DFT results

We ran r2SCAN meta-GGA on ordered Cs0.5K0.5NaTe (space group I-4m2) and found that its V/N is 38.0 Å3/atom.
We ran PET-OMAD-S (machine-learned potential) on barium lanthanum magnesium sulfide (BaLa2MgS5) (space group I4/mcm) and found that its V/N is 24.1 Å3/atom.
We ran r²SCAN+D3(BJ) on C5H5BrClN (space group Pca21) (at 2 GPa) and found that its V/N is 11.1 Å3/atom. Measurements on C5H5BrClN (Pca21) at ambient pressure find a volume of 12.89 Å³/atom (297 K, diffraction).
When intermetallic Ru7Al3 (space group C2/m) is calculated with MACE-MPA-0 (machine-learned potential), the V/N is 14.0 Å3/atom.
When intermetallic Co3CuNi4 (space group Cm) (ε_biax = +3% in the (001) plane) is calculated with DFT (PBEsol), the V/N is 10.9 Å3/atom.
When mercury titanium carbide (HgTi2C) (space group R-3m) is calculated with AM05, the V/N is 14.2 Å3/atom.
When La3Cu2Zn4 (space group C2/m) is calculated with HSE06 hybrid DFT, the V/N is 22.4 Å3/atom.
We ran rev-vdW-DF2 on tantalum rhenium sulfide (Ta3ReS8) (space group P-6m2) and found that its V/N is 19.0 Å3/atom.